Calculated properties

According to r2SCAN, a sheet of Ge2SSe (P21/m) (3 layers) has an ionization potential (IP) of 4.86 eV. As measured, Ge2SSe (alloy, Pnma) has an ionisation energy of 5.6 eV (XPS).